Calculations on L12 Ag3Mg with PBEsol yield an E_f of -0.17 eV per atom. With PBEsol+D3(BJ), we obtain for a neutral I vacancy (next to 1 Au and 2 Li) in LiAgAu2I8 (P-1) (24-atom cell) (remark: doubtful: the moment doesn't fit the electron count, so bands are partly filled on this k-mesh) a net spin magnetic moment per cell of 0.680 Bohr magnetons and a largest on-site spin moment of 0.111 Bohr magnetons. With PBEsol, we obtain for As2Ga2HfTi (C2) a volume per atom of 16.5 A^3/atom. With PBE, we obtain for B1 ClNa(110) (12.1 Å film) a conduction band minimum below the vacuum level of 1.98 eV. As measured, ClNa (Fm-3m) has an electron affinity of 0.5 eV (single crystal, from Ag vacuum threshold minus Ag contact barrier, internal photoemission threshold). Calculations on a 2D slab of Hf2S3Te3 (under +1% of biaxial strain in its plane) with PBEsol yield a unit cell dimension a of 3.713 Å, a lattice constant b of 5.962 Å and a distance between the outermost atomic planes of 6.421 Å. Calculations on a 2D slab of rhombohedral MoS2 (3 layers) with LDA (remark: doubtful) yield an ionization potential (IP) of 5.49 eV. Experiment gives MoS2 (2H monolayer, P63/mmc) an ionisation energy of 6.02 eV (monolayer, UPS). With PBEsol, we obtain for CdLi(10-10) (R-3m) (3.5 Å film) a mean nearest-neighbour distance of 2.836 Å, a slab thickness d between the centres of the outermost atoms of 2.374 Å and a minimum interatomic distance of 2.818 Å. Calculations on Ni2Pd (P-3m1) with PBEsol yield an E_f of 0.08 eV per atom. With r2SCAN+rVV10, we obtain for a neutral germanium monovacancy (V_Ge) in GeHfTe4 (Cmc21) (36-atom cell) (remark: doubtful: the moment doesn't fit the electron count, so bands are partly filled on this k-mesh) a net spin magnetic moment per cell of 1 Bohr magnetons and a largest on-site spin moment of 0.261 Bohr magnetons. With PBEsol, we obtain for Sb substituting for Se in zinc-blende BeSe (F-43m) (1 in 27) a substitution energy of 3.48 eV. With PW91+SOC, we obtain for a slab cut parallel to the (10-10) plane of Zn (about 11 Å thick, with In for the outermost Zn) a density of states N(E) averaged over approximately EF ± 0.2 eV of 0.343 states/eV per atom. Calculations on HfO8Si2Sn (P1) with r2SCAN+rVV10 (remark: doubtful) yield a harmonic mean of the directional hole effective masses of 3.284 m_e. Calculations on NaSbZn(100) (P4/nmm) (11.0 Å film) with r2SCAN yield a mean nearest-neighbour distance of 2.836 Å, a slab thickness d between the centres of the outermost atoms of 9.222 Å and a minimum interatomic distance of 2.602 Å. With MACE-MPA-0 (machine-learned potential), we obtain for Al3As2P(010) (Imm2) (18.0 Å film) a surface formation energy of 0.63 J/m2. With LDA, we obtain for NiPtSi2(110) (P4mm) (9.2 Å film) a mean nearest-neighbour distance of 2.330 Å, a slab thickness d between the centres of the outermost atoms of 7.067 Å and a minimum interatomic distance of 2.260 Å. With LDA, we obtain for MoO12Re3 (Im-3m) (remark: doubtful) a density of states N(E) averaged over approximately EF ± 0.4 eV of 0.174 states/eV per atom. Calculations on Al3InO6 (R3) with RPBE (remark: doubtful) yield a harmonic mean of the directional hole effective masses of 2.486 m_e. Calculations on Lu2S3(0001) (R-3c) (6.0 Å film) with PBEsol yield a conduction band minimum below the vacuum level of 3.07 eV. With LDA, we obtain for zinc-blende InN(110) (7.1 Å film) (remark: doubtful: it includes the strain energy of another functional's geometry) a surface formation energy of 1.52 J/m2. With LDA, we obtain for AlInN6Sc4 (Cmmm) a calculated density of 5.208 g/cm³, a mean nearest-neighbour distance of 2.147 Å, a unit cell dimension a of 4.422 Å, a lattice constant b of 13.25 Å, a c-axis lattice parameter of 4.416 Å and a mean In–neighbor distance (6 nearest neighbors) of 2.237 Å. With r2SCAN, we obtain for C substituting for N (next to 2 In and 4 Sc) in Sc3InN4 (Cmmm) (1 in 16) (remark: doubtful: the moment doesn't fit the electron count, so bands are partly filled on this k-mesh) a theoretical maximum gap around the Fermi energy of 0.659 eV and a theoretical highest occupied to lowest unoccupied eigenvalue gap of 0.000 eV. With PBEsol, we obtain for HfO4Ti (Pc) a unit cell dimension a of 4.841 Å, a lattice constant b of 5.268 Å, a c-axis lattice parameter of 4.976 Å, a calculated density of 7.630 g/cm³, a mean nearest-neighbour distance of 1.917 Å and a β (conventional cell) of 95.19 degrees. As measured, HfO4Ti (Pbcn) has a density of 7.21 g/cm³. Calculations on a sheet of NbTaO4 (Cm) (1 layer) with PBE+D3(BJ) yield a density of states N(E) averaged over approximately EF ± 0.2 eV of 0.513 states/eV per atom. Calculations on zinc-blende SiGe (F-43m) with HSEsol yield a theoretical min. direct gap of 2.119 eV. With PBE, we obtain for As4In5N(11-20) (R3m) (4.2 Å film) a theoretical min. direct gap of 1.407 eV. With PET-MAD-S 1.6 (machine-learned potential), we obtain for AsB3PSb(11-20) (P3m1) (3.4 Å film) a surface formation energy of 1.04 J/m2. With SevenNet-0 (machine-learned potential), we obtain for the (100) surface of In3NPAs (Imm2) (8.0 Å film) a surface formation energy of 0.41 J/m2. With HSE06@PBE, we obtain for rock-salt CsF a theoretical min. direct gap of 7.701 eV. With HSE06@PBE, we obtain for zinc-blende AlSb(110) (11.0 Å film) an ionization potential (IP) of 5.16 eV. In experiments on the (110) surface of AlSb (F-43m), the ionisation energy is 5.15 eV (single crystal, (110) face, photoelectric threshold). Calculations on antiperovskite Ca3OPb with LDA yield a volume per atom of 21.3 A^3/atom. In experiments on it, the volume is 22.77 Å³/atom (diffraction). Calculations on a 2D slab of Sb2Se3 (Pnma) (2 layers) with LDA yield a conduction band minimum below the vacuum level of 4.63 eV. In the lab, Sb2Se3 (Pnma) shows an electron affinity of 4.15 eV. Calculations on O4SiSn (I41md) with PBE yield an E_f of -2.02 eV per atom.